Calculated properties

Experiment gives CdS (F-43m) a band gap of 2.42 eV (sphalerite, 298 K). Within r2SCANh, zincblende cadmium sulfide (space group F$\bar{4}$3m) is found to have a calculated band gap E$_{g}$ of 2.1 eV.
Measurements on SbSBr (Pnma) find an optical gap of 2.22 eV (optical absorption). SbSBr (antimony sulfobromide) (space group Pnma) was studied in HSE06, where its calculated band gap E$_{g}$ equals 2.5 eV.
Measurements on LiSrAl3N4 (P-1) find an optical gap of 4.7 eV. LiSrAl3N4 (space group P-1) was studied in HSEsol, where its calculated band gap E$_{g}$ equals 4.0 eV.
Within B3LYP, Ta$_{2}$Sn$_{2}$O$_{7}$ (space group Fd$\bar{3}$m) is found to have a calculated band gap E$_{g}$ of 2.8 eV.
Measurements on CsIO3 (R3m) find a band gap of 4.2 eV (powder). Within PBE0, CsIO$_{3}$ (cesium iodate) (space group R3m) (based on the r2SCAN crystal structure) is found to have a calculated band gap E$_{g}$ of 5.0 eV.
Experiment gives CdGdCsSe3 (Cmcm) a band gap of 2.6 eV (single crystal, (010) face). CdGdCsSe$_{3}$ (space group Cmcm) (structure from r2SCAN with the rVV10 vdW correction) was studied in r2SCANh, where its calculated band gap E$_{g}$ equals 3.2 eV.
K2ReH9 (space group P-62m) (on the r2SCAN structure) was studied in HSE06 with spin-orbit coupling, where its calculated band gap E$_{g}$ equals 6.3 eV.
Ga$_{3}$Nd$_{3}$Ge$_{2}$O$_{10}$S$_{3}$ (space group P$\bar{6}$2c) was studied in BEEF-vdW (remark: 4f levels left out), where its calculated band gap E$_{g}$ equals 3.1 eV.
Within HSEsol, MoF5 (space group C2/m) (remark: it relaxed far from the starting structure) is found to have a calculated band gap E$_{g}$ of 2.5 eV.
Within revPBE+D3, wolframite-type MnMoO4 (space group P2/c) (remark: D3 may have made this false) is found to have a calculated band gap E$_{g}$ of 0.8 eV.
As measured, CsSc(SeO3)2 (Pnma) has an optical gap of 5.2 eV (298 K, UV-vis diffuse reflectance). CsSc(SeO3)2 (space group Pnma) was studied in r2SCANh, where its calculated band gap E$_{g}$ equals 5.6 eV.
CrSc$_{3}$O$_{6}$ (space group R$\bar{3}$) was studied in PBE0, where its calculated band gap E$_{g}$ equals 5.8 eV.
In the lab, BeAl2O4 (Pnma) shows a band gap of 9.0 eV (single crystal, 300 K, estimate from VUV reflection and luminescence excitation spectra). chrysoberyl (beryllium aluminate) (based on the r2SCAN crystal structure) was studied in DD-RSH-CAM, where its calculated band gap E$_{g}$ equals 10.4 eV.
Within LC-ωPBE, α-silver orthovanadate (based on the r2SCAN crystal structure) is found to have a calculated band gap E$_{g}$ of 7.2 eV.
Measurements on GaSb (F-43m) find a band gap of 0.75 eV (zincblende, 300 K). Within revPBE, GaSb (gallium antimonide) is found to have a calculated band gap E$_{g}$ of 0.0 eV.
As measured, CdCr2S4 (Fd-3m) has an optical gap of 1.57 eV (spinel, optical measurements). Within TASK, spinel cadmium chromium sulfide (space group Fd$\bar{3}$m) (based on the r2SCAN crystal structure) is found to have a calculated band gap E$_{g}$ of 1.3 eV.